Simulation summary

DFT (PBEsol) gives Lu2BaF8 (space group C2/m, No. 12) a PBEsol-BTE average phonon linewidth normalized by frequency at 300 K of 3.9 %, a lowest directional lattice thermal conductivity at 300 K (PBEsol) of 2.38 W m⁻¹ K⁻¹, a ratio of highest to lowest directional phonon thermal conductivity at 300 K calculated with PBEsol of 1.3, a κL in the highest-conductivity direction (BTE, PBEsol, 300 K) of 3.14 W m⁻¹ K⁻¹, a mean free path at which the normalised cumulative κph reaches 0.5 at 300 K in PBEsol BTE calculations of 12.3 nm and a directionally averaged isotopically pure lattice thermal conductivity κ_lat at 300 K from the Boltzmann transport equation with the PBEsol functional of 2.67 W m⁻¹ K⁻¹.

DFT (r2SCAN) predicts that rock-salt LaN (space group Fm-3m, No. 225) has an enthalpy of formation of -1.52 eV per atom. In experiments on it, the formation enthalpy is -72 kcal/mol (298 K).

r2SCAN+rVV10 gives Be3B2C4N4 (space group C2, No. 5) (remark: without LO-TO splitting) an ω_max(Γ) of 2021 1/cm.

DFT (r2SCAN) predicts that LaMgO4B (space group P2_1/c, No. 14) has an enthalpy of formation of -3.15 eV per atom.

DFT (r2SCAN) gives KVBr6 (space group C2/c) a calculated density of 3.95 g/cm³, a formation energy ΔEcp relative to the most competing phases of 60 meV/atom and a cohesive energy Ec of 2.75 eV per atom.

r2SCAN+rVV10 gives zircon-type LuPO4 (space group I4_1/amd, No. 141) a cell volume per atom of 11.3 Å^3/atom. As measured, LuPO4 (I41/amd) has a volume of 11.44 Å³/atom (298 K, diffraction).

r2SCAN+rVV10 predicts that NaCs3HBr5 (space group P6_3/m, No. 176) has a magnetic moment of 0.00 Bohr magnetons per atom.

DFT (r2SCAN) gives HgThSbP (space group P3m1, No. 156) an ε∞ (r2SCAN) of 16.85.